| compound | symmetry | functional | result | expt. |
|---|---|---|---|---|
| half-Heusler niobium iron antimonide | - | DFT-LDA | elastic stiffness coefficient c33 358 GPa; elastic stiffness coefficient c44 73.4 GPa; elastic stiffness coefficient c66 73.4 GPa | - |
| trigonal palladium thiophosphate (Pd3P2S8) | P-3m1, No. 164 | GGA-PBE | average volume per atom 26.7 A^3/atom | volume = 22.54 Å³/atom (diffraction) |
| orthorhombic cesium copper niobium selenide (Cs2CuNbSe4) | Fddd, No. 70 | rVV10 | ΔH_f -0.99 eV/atom | - |
| tetragonal copper(II) metaarsenite (CuAs2O4) | P42/mbc, No. 135 | AM05 | elastic stiffness coefficient c33 123 GPa; elastic stiffness coefficient c44 6.2 GPa; elastic stiffness coefficient c66 8.1 GPa | - |
| tetragonal platinum manganese (MnPt) | P4/mmm, No. 123 | r²SCAN | ΔH_f -0.73 eV/atom | - |
| MgCu2 | Fd-3m | r2SCANh | unit-cell edge length a 6.985 Å | a = 7.027 Å (C15 Cu2Mg type) |
| δ-titanium(II) hydride | Fm-3m, No. 225 | AM05 | net magnetization 0.00 μB per atom | - |
| Ca3ZrSi2O9 | P21/c | DFT-LDA | ΔH_f -3.48 eV/atom | - |